compound & space group & case & measured & functional & remark & result \\
\hline
As2 B1 Ga1 & P3m1 & - & - & GGA-PBEsol & - & average volume per atom 17.9 Å³/atom \\
BaSn2Te3 & P-1 & (010) surface, 20.9 Å film & - & SG4 & doubtful: it includes the strain energy of another functional's geometry & surface energy γ 0.31 J m⁻² \\
Ti4SiC2S & P-6m2 & (11-20) surface, 6.2 Å film & - & r2SCAN+D3(BJ)-ATM & - & DOS near EF (about ±0.2 eV) 0.648 states/eV per atom \\
Ag1 La3 O6 & P2/m & - & - & GGA-PBEsol & - & polycrystalline shear wave velocity 2.586 km/s; Debye characteristic temperature from elastic data 349.6 K \\
SrNi2In2 & C2/m & (001) surface, 9.6 Å film & - & HSE06 hybrid DFT & doubtful: it includes the strain energy of another functional's geometry & surface energy γ 1.00 J m⁻² \\
Ca5 Ir3 O3 S9 & P-62m & - & - & GGA-PBEsol & - & total magnetic moment per atom 0.02 μB/atom \\
(11-20)-oriented Ag2 Sr1 Te2 surface & P-3m1 & film thickness 9.3 Å & - & HISS & - & theoretical band-gap energy 2.30 eV \\
Ag2 Al1 Ga1 Te4 & I-4 & zinc incorporated on the aluminum sublattice, 1 out of 4 & - & r2SCAN meta-GGA & - & unit-cell parameter a 6.325 Å; lattice constant c 12.22 Å; average distance from the dopant site to its 4 nearest neighbors 2.639 Å; volume change per atom -0.415 % \\
C1 Cr1 N4 Ti4 & R-3m & neutral carbon vacancy, 40 atoms per supercell & - & HSE06 hybrid DFT & - & net spin magnetization integrated over the cell 10.28 Bohr magnetons; max. atomic spin moment ms 2.533 Bohr magnetons \\
NbTi2SiC4 & P3m1 & Ge substituting for C (next to 3 Si and 1 Ti), 1 in 16 & - & GGA-PBEsol & - & DOS near EF (about ±0.4 eV) 0.341 states/eV per atom \\
NbWPtAl3 & R3m & - & - & PBEsol+DMFT & - & largest local d moment surviving at long times in the paramagnet 0.008 Bohr magnetons; instantaneous d-shell moment (maximum over sites) 1.727 Bohr magnetons; m*/m_band 1.038 \\
Ga1 La2 Pd4 Pt2 & C2/m & - & - & r2SCAN meta-GGA & - & average volume per atom 19.1 Å³/atom \\
(110)-oriented Cd2 O1 Te1 surface & I-42d & film thickness 8.2 Å & - & GGA-PBEsol & - & theoretical minimum direct energy gap 0.658 eV \\
VInGa3 & R-3m & - & - & r2SCAN meta-GGA & - & ρ 6.067 g/cm³; average distance from each atom to its closest neighbor 2.547 Å; unit-cell parameter a 8.109 Å; lattice constant c 5.405 Å; mean nearest-neighbour (NN) distance of gallium for a coordination number of 2 2.508 Å; mean nearest-neighbour (NN) distance of indium for a coordination number of 2 2.703 Å \\
Mo3 Nb4 Rh1 & Pmmm & tungsten incorporated on the niobium sublattice (next to 4 Mo and 4 Rh), 1 out of 16 & - & PET-MAD-S 1.6 (machine-learned potential) & - & energy of substitution 0.63 eV \\
Al3PAs2 & C2/m & - & - & DFT-LDA & - & average volume per atom 17.0 Å³/atom \\
(110)-oriented Ca1 Pb1 surface & P4/mmm & film thickness 5.0 Å & - & r2SCAN meta-GGA & - & average distance from each atom to its closest neighbor 3.314 Å; vertical distance between the film's topmost and bottommost nuclei 2.697 Å; closest atom–atom distance 3.306 Å \\
(10-11)-oriented Cu7 In6 surface & R-3m & film thickness 13.3 Å & - & PET-MAD-S 1.6 (machine-learned potential) & - & surface energy γ 0.69 J m⁻² \\
Cd4 Mg1 O5 & I-4 & - & - & vdW-DF2 & - & theoretical largest energy gap near the Fermi level 0.267 eV; theoretical energy gap between occupied and unoccupied states 0.267 eV \\
(100)-oriented Mg1 O2 Zn1 surface & P4/nmm & film thickness 4.5 Å & Mg1 O2 Zn1 (alloy, P63mc): band gap 4.5 eV (film) & HSE06 hybrid DFT & - & theoretical minimum direct energy gap 1.407 eV \\
Co2 Ir1 V2 & P4/mbm & - & - & PET-OMat-S (machine-learned potential) & - & formation enthalpy -0.24 eV per atom \\
delta′-dititanium nitride & I41/amd & - & - & r2SCAN+D3(BJ)-ATM & - & DOS near EF (about ±0.4 eV) 0.450 states/eV per atom \\
Hf1 O6 Sc1 Ta1 & P42nm & neutral tantalum vacancy, 36 atoms per supercell & - & r2SCAN meta-GGA & - & net spin magnetization integrated over the cell 5 Bohr magnetons; max. atomic spin moment ms 1.099 Bohr magnetons \\
Ca2 Ir1 Sr1 & Cmcm & neutral antisite strontium on the calcium sublattice, 24 atoms per supercell & - & r2SCAN+SOC & - & DOS near EF (about ±0.4 eV) 0.522 states/eV per atom \\
(100)-oriented Ge2 Ni2 Zr1 surface & I4/mmm & film thickness 3.8 Å & - & HSE12s & - & electron work function 4.42 eV \\
Ag2 As1 S4 Tl1 & I222 & - & - & r2SCAN meta-GGA & - & average volume per atom 23.9 Å³/atom \\
(0001)-oriented Pt1 Rh2 surface & P-3m1 & film thickness 13.2 Å & - & WC & doubtful: it includes the strain energy of another functional's geometry & surface energy γ 2.62 J m⁻² \\
Ga1 In1 Mn2 O6 & R3 & chlorine incorporated on the oxygen sublattice (3-fold site), 1 out of 24 & - & PBEsol+U & - & net spin magnetization integrated over the cell 33 Bohr magnetons; max. atomic spin moment ms 4.539 Bohr magnetons \\
Co6 V7 & R-3m & - & - & vdW-DF2 & - & DOS near EF (about ±0.4 eV) 1.216 states/eV per atom \\
O7 Se1 Te2 & - & bismuth incorporated on the tellurium sublattice in a sheet, 1 out of 8 & - & HISS & - & E_vac − E_CBM 7.62 eV \\
(010)-oriented Ag1 La6 Mg5 surface & Cmmm & film thickness 16.5 Å & - & r2SCAN+SOC & - & electron work function 3.12 eV \\
Al2 In3 N5 & Imm2 & neutral aluminum vacancy, relative to the pure elements, supercell of 30 atoms & - & DFT-LDA & doubtful: it includes the strain energy of another functional's geometry & formation energy E_f 9.41 eV \\